Formula & Space group & measured & Functional & Result \\
\hline
V$_2$Ca$_3$O$_7$ & P2$_1$, #4 & - & r²SCAN+U & calculated smallest direct gap 0.79 eV \\
AgAlSiO4 & P63 & - & PBE0 & calculated smallest direct gap 4.66 eV; calculated band gap in the presence of spin-orbit coupling 4.60 eV; calculated density 4.02 g/cm^3; E$_{hull}$ (compound itself excluded from the hull) 15 meV per atom \\
CaLi$_2$I$_4$ & C2/m, #12 & - & HSE & calculated smallest direct gap 5.11 eV; calculated band gap in the presence of spin-orbit coupling 4.62 eV \\
Nb$_2$SrO$_6$ & Pbcn, #60 & Nb2SrO6 (P21/c): band gap 4.18 eV (powder, UV-vis diffuse reflectance absorption edge), density 5.174 g/cm³ (from XRD lattice parameters) & HSE & calculated smallest direct gap 5.48 eV; calculated density 5.07 g/cm^3; E$_{hull}$ (compound itself excluded from the hull) 10 meV per atom \\
cordierite (Al$_4$Mg$_2$Si$_5$O$_{18}$) & - & - & HSE & calculated smallest direct gap 6.72 eV \\
ordered MgTe$_{0.8}$S$_{0.2}$ & Immm, #71 & - & r²SCANh & calculated smallest direct gap 1.29 eV; calculated density 4.51 g/cm^3; E$_{hull}$ (compound itself excluded from the hull) 108 meV per atom \\
MnNa$_2$GeS$_4$ & I$\bar{4}$, #82 & - & HSE & calculated smallest direct gap 3.48 eV; calculated band gap in the presence of spin-orbit coupling 3.39 eV; calculated density 2.59 g/cm^3; E$_{hull}$ (compound itself excluded from the hull) 7 meV per atom \\
Ca$_3$TeO$_6$ & R$\bar{3}$, #148 & - & HSE & calculated smallest direct gap 5.26 eV \\
SrCaCuP$_2$O$_8$ & Cm, #8 & - & r²SCAN+U & calculated smallest direct gap 2.53 eV \\
Lu$_3$KF$_{10}$ & Fm$\bar{3}$m, #225 & - & r²SCAN0 & calculated smallest direct gap 10.37 eV; calculated band gap in the presence of spin-orbit coupling 10.24 eV; calculated density 6.92 g/cm^3; E$_{hull}$ (compound itself excluded from the hull) -10 meV per atom \\
UO$_2$F$_2$ & R$\bar{3}$m, #166 & - & HSE & calculated smallest direct gap 4.99 eV \\
WZrO$_4$ & P2/c, #13 & - & HSE & calculated smallest direct gap 1.66 eV; calculated band gap in the presence of spin-orbit coupling 1.47 eV \\
CuGaSnS4 & Imma & - & HSE & calculated smallest direct gap 1.62 eV \\
LiMgAs & F-43m & - & HSE & calculated smallest direct gap 2.26 eV \\
ordered AlAs$_{0.5}$P$_{0.5}$ & P$\bar{4}$m2, #115 & - & HSE & calculated smallest direct gap 2.12 eV \\
NaB$_3$S$_5$ & P1, #1 & - & HSE & calculated smallest direct gap 3.48 eV \\